Simulation summary

Within DFT-PBEsol, AgAl (C2/m) ((100) in-plane biaxial strain of +0.5%) is found to have a DOS within ~0.2 eV of E$_{F}$ of 0.374 states/eV per atom and an average electron speed at the Fermi level of 9.325 10⁵ m/s.
Zr$_{2}$PbCaO$_{6}$ (Amm2) was studied in HSEsol, where its computed lowest direct bandgap equals 4.488 eV.
TiHfLaLiO$_{6}$ (F$\bar{4}$3m) (P = 5 GPa) was studied in DFT-PBE, where its volume per atom equals 12.4 A^3/atom.
Within r²SCAN+D4, LiSbF2Br2 (Pmn21) is found to have a computed lowest direct bandgap of 3.188 eV.
gamma-Ni$_{2}$SiO$_{4}$ was studied in DFT-PBEsol, where its volume per atom equals 9.2 A^3/atom. Experiment gives it a volume of 9.30 Å³/atom (293 K, diffraction).
Al$_{8}$Ni$_{4}$Co$_{3}$Rh (P4/mmm) (applied [110]–[001] shear of +2.25%) was studied in DFT-PBE, where its DOS within ~0.4 eV of E$_{F}$ equals 0.506 states/eV per atom.
Hg$_{2}$F (P$\bar{3}$m1) was studied in DFT-PBE, where its computed band gap equals 0.00 eV.
ordered Si$_{2.75}$Ge$_{0.25}$N$_{4}$ (P1) was studied in GFN1-xTB (tight binding), where its volume per atom equals 11.5 A^3/atom.
ordered Ga$_{0.5}$In$_{0.5}$N (P3m1) was studied in SevenNet-0+D3(BJ) (machine-learned potential), where its enthalpy of formation equals -0.25 eV atom⁻¹.
Within WC, SnS$_{2}$ (Fd$\bar{3}$m) (+2% [110] uniaxial strain, lateral dimensions fixed) is found to have a computed lowest direct bandgap of 1.177 eV. In the lab, unstrained SnS2 (CdI2 type (C6), P-3m1) shows a smallest direct gap of 2.88 eV (direct transition, optical absorption).
Within MACE-MPA-0 (machine-learned potential), Cr$_{2}$AlCuS$_{6}$ (R3) (remark: without LO-TO splitting) is found to have a top zone-centre optical mode of 320 cm⁻¹.
RuNi2Ga (Fm-3m) (at 12 GPa) was studied in LAK, where its net magnetization equals 0.64 μB per atom.